Computed values

We ran PBE on a tellurium-for-phosphorus substitution (Te_P) in TaP in P-6m2, hexagonal (biaxial ε∥ = -1.2% on (0001), 5.56% Te) and found that its lattice parameter a is 3.281 Å, its lattice constant c is 3.404 Å, its average nearest-neighbor distance at the 6-coordinate dopant site is 2.663 Å and its relative variation of the volume per atom is 1.019 %.
When MoTe2 (1T' (monoclinic), P21/m) is measured, the work function is 4.5 eV (film, UPS). When a nanosheet of beta-MoTe₂ (2 ML) is calculated with r²SCAN+rVV10, the E_vac − EF is 4.72 eV.